First-principles data

compound & space group & measured & theory & remark & formation energy [eV per atom] \\
\hline
Ca2WTiO6 & C2/m & - & DFT-PBEsol & - & -2.9 \\
TaS2 & Pa-3 & TaS2 (phase not stated): formation enthalpy = -354 kJ/mol (298.15 K) & DFT (LDA) & - & -0.9 \\
Mn5Pd & P-62m & - & OFR2 & - & 0.1 \\
bismuthinite (Bi2S3) & Pnma & formation enthalpy = -143 kJ/mol & rev-vdW-DF2 & - & -0.5 \\
Mg4LaIn3 & P4/mmm & - & MS1 & - & -0.3 \\
Sc2In2Sb3F3 & C2 & - & DFT-PBEsol & doubtful: it relaxed to a cell whose proportions differ from the given one's by over 8% & -1.5 \\
Zn4AtI7 & Cm & - & rVV10 & - & -0.8 \\
ZrW2TaC4 & C2/m & - & DFT-r2SCAN & - & -0.4 \\
Gd2O3 & P-4m2 & Gd2O3 (Ia-3): formation enthalpy = -1819.6 kJ/mol (298.15 K) & DFT-PBEsol & - & -3.4 \\
LuNiSi2 & Cmcm & - & SevenNet-l3i5 (machine-learned potential) & doubtful: it relaxed to a cell whose proportions differ from the given one's by over 8% & -0.7 \\
SrSbO3 & C2/m & - & DFT (LDA) & doubtful: it includes the strain energy of another functional's geometry & -2.4 \\
La3Au2 & P4/mbm & - & PET-OMAD-S (machine-learned potential) & - & -0.7 \\
ZrAgGe2 & P4/nmm & - & DFT-PBEsol & - & -0.5 \\
Y2PtZnO6 & R-3 & - & LAK & doubtful: it includes the strain energy of another functional's geometry & -2.5 \\
K2NiCl4 & I4/mmm & - & DFT-PBEsol & doubtful & -1.4 \\
MnFe2Co3 & C2/m & - & DFT-HSE06 & doubtful: it includes the strain energy of another functional's geometry & -0.1 \\